First-principles data

We ran r2SCAN+rVV10 on CdSn2Br6 (cadmium tin bromide) [No. 12] and found that its V/N is 29.2 Å3/atom. We ran r²SCAN on V3P [Pm-3n] and found that its V/N is 12.2 Å3/atom. When LiRu2Sn intermetallic [No. 225] is calculated with r²SCAN, the V/N is 14.7 Å3/atom. We ran r²SCAN on Zn4TeS3 [No. 215] and found that its V/N is 21.7 Å3/atom. When Sc3B4 (scandium boride) [No. 71] is calculated with r²SCAN, the V/N is 12.0 Å3/atom. We ran r2SCAN+rVV10 on Hf2NbIn intermetallic [No. 225] and found that its V/N is 20.3 Å3/atom. When Th2Ag [I4/mcm] is calculated with GGA-PBE, the V/N is 28.2 Å3/atom. In the lab, Th2Ag (I4/mcm) shows a volume of 28.06 Å³/atom (diffraction). When KNa2Bi intermetallic [No. 62] is calculated with r2SCAN+rVV10, the V/N is 35.1 Å3/atom. When Ag2HgSiSe4 [No. 7] is calculated with r2SCAN+rVV10, the V/N is 25.3 Å3/atom. When MgCuAs (magnesium copper arsenide) [No. 129] is calculated with r²SCAN, the V/N is 16.4 Å3/atom. Experiment gives it a volume of 16.31 Å³/atom (diffraction). We ran r²SCAN on Ba2AuCdPb6 [Cm] and found that its V/N is 32.9 Å3/atom. We ran GGA-PBEsol on PdAlSi (palladium aluminum silicide) [No. 216] and found that its V/N is 16.1 Å3/atom. We ran r²SCAN on Si17N21 [No. 12] and found that its V/N is 11.2 Å3/atom. We ran r²SCAN on MoRuSi (molybdenum ruthenium silicide) [No. 62] and found that its V/N is 13.9 Å3/atom. We ran r²SCAN on Ca3Hg2 intermetallic [No. 127] and found that its V/N is 30.2 Å3/atom. We ran r²SCAN on Sr2Pt intermetallic [No. 62] and found that its V/N is 31.2 Å3/atom. When alpha-KNO3 [No. 62] is calculated with r²SCAN, the V/N is 15.5 Å3/atom. Measurements on KNO3 (Pnma) find a volume of 15.96 Å³/atom (298 K, diffraction). When Ba2Hg3 intermetallic [No. 71] is calculated with r2SCAN+rVV10, the V/N is 33.2 Å3/atom. When NaLiZnS2 (sodium lithium zinc sulfide) [No. 156] is calculated with r²SCAN, the V/N is 18.2 Å3/atom. We ran r²SCAN on LaPdSb (lanthanum palladium antimonide) [No. 216] and found that its V/N is 26.5 Å3/atom. When Ca4Ir7As6 [Im-3m] is calculated with r²SCAN, the V/N is 17.1 Å3/atom. We ran r²SCAN on CdCrS2 [I212121] and found that its V/N is 21.6 Å3/atom. We ran r²SCAN on Ba2N [R-3m] and found that its V/N is 35.6 Å3/atom. As measured, it has a volume of 35.03 Å³/atom (293 K, diffraction). When Sb2Se3 [No. 164] is calculated with HSE06+D3, the V/N is 26.0 Å3/atom. In experiments on Sb2Se3 (Pnma), the volume is 27.09 Å³/atom (diffraction). When AgAsSe2 [No. 166] is calculated with r2SCAN+rVV10, the V/N is 21.1 Å3/atom. When it is measured, the volume is 22.54 Å³/atom (diffraction). When YSeS [No. 129] is calculated with r²SCAN, the V/N is 21.4 Å3/atom. When Ta6NbGe [Pmm2] is calculated with r²SCAN, the V/N is 17.8 Å3/atom. When ThOsZn intermetallic [No. 74] is calculated with r2SCAN+rVV10, the V/N is 18.6 Å3/atom. We ran vdW-DF-cx on LaN (lanthanum nitride) [No. 129] and found that its V/N is 18.2 Å3/atom. In the lab, LaN (Fm-3m) shows a volume of 18.30 Å³/atom (diffraction). When SiP2OF2 [No. 1] is calculated with r2SCAN+rVV10, the V/N is 16.5 Å3/atom. When CaTh2As3 (calcium thorium arsenide) [No. 71] is calculated with r²SCAN, the V/N is 27.2 Å3/atom. We ran r²SCAN on Pb3MgNb2O9 (lead magnesium niobium oxide) [No. 12] and found that its V/N is 13.2 Å3/atom.